Computed values

With vdW-DF-cx, we obtain for YScSb (space group P4/nmm) an average volume per atom of 25 A^3/atom.

With MACE-MPA-0+D3(BJ) (machine-learned potential), we obtain for monoclinic arsenic(III) selenide (space group P21/c) (remark: doubtful: it relaxed to a cell whose proportions differ from the given one's by over 8%) an average volume per atom of 26 A^3/atom. When it is measured, the volume is 25.62 Å³/atom (diffraction).